{"formula": "SrMgSe2 (strontium magnesium selenide)", "sg": "R-3m", "case": "-0.75% equibiaxial strain in (0001)", "xc": "HSE06@PBE", "computed E_g [eV]": 3.21}
{"formula": "MgCd3Zn4O8", "sg": "P3m1", "case": "+2.25% biaxial strain in the (0001) plane, other dimensions held", "xc": "PBE", "remark": "doubtful: the gap is so narrow that the bands may be crossed or inverted", "computed E_g [eV]": 0.08}
{"formula": "In4TeSe2S", "sg": "Fmm2", "case": "-2% equibiaxial strain in (001)", "xc": "LAK", "computed E_g [eV]": 0.25}
{"formula": "IrHf2NbO8 (iridium hafnium niobium oxide)", "sg": "Cmm2", "case": "uniaxial strain ε = -1.2% along [100]", "xc": "LDA", "computed E_g [eV]": 0.35}
{"formula": "HfWV2O8 (hafnium tungsten vanadium oxide)", "sg": "Pmmm", "xc": "PBEsol", "computed E_g [eV]": 0.00}
{"formula": "HfZrSi2O8", "sg": "I-4m2", "xc": "PBE0@PBE", "computed E_g [eV]": 7.84}
{"formula": "TaTiNb2Cu4", "sg": "P4mm", "case": "at 4 GPa", "xc": "PBEsol", "computed E_g [eV]": 0.00}
{"formula": "ordered Sc0.5Al0.5N", "sg": "P-4m2", "xc": "HSE06", "computed E_g [eV]": 3.32}
{"formula": "Ba2HfZrO6 (barium hafnium zirconium oxide)", "sg": "P4/mmm", "case": "with the lattice vectors of Sr2HfZrO6", "xc": "PBE", "computed E_g [eV]": 3.39}
{"formula": "ScBN2", "sg": "P3m1", "case": "with the lattice vectors of AlBN2", "xc": "HSE03", "computed E_g [eV]": 2.68}
{"formula": "HfZrSe4", "sg": "C2/m", "xc": "LDA (VWN)", "remark": "doubtful: the gap is so narrow that the bands may be crossed or inverted", "computed E_g [eV]": 0.03}
{"formula": "chalcopyrite CuAlSe2", "sg": "I-42d", "xc": "LDA", "computed E_g [eV]": 1.01, "experiment": "band gap 2.7 eV (chalcopyrite, direct)"}
{"formula": "Na2La2Ti3O10 (sodium lanthanum titanium oxide)", "sg": "I4/mmm", "case": "external pressure of 4 GPa", "xc": "WC", "computed E_g [eV]": 2.07, "experiment": "Na2La2Ti3O10 (I4/mmm) at ambient pressure: band gap 3.5 eV (powder)"}
{"formula": "ordered In0.5Al0.5P", "sg": "P-4m2", "xc": "HSE06@PBE", "computed E_g [eV]": 2.29, "experiment": "In0.5Al0.5P (alloy, F-43m): smallest direct gap 2.61 eV (film, 6e+17 carriers per cm³, p-type cladding layer in laser structure, photoreflectance)"}
{"formula": "ScNbN2O", "sg": "Cmmm", "xc": "GW (G0W0 from PBE)", "computed E_g [eV]": 2.13}
{"formula": "layered perovskite KLaTiO4", "xc": "LDA", "computed E_g [eV]": 2.38, "experiment": "band gap 4.09 eV (powder)"}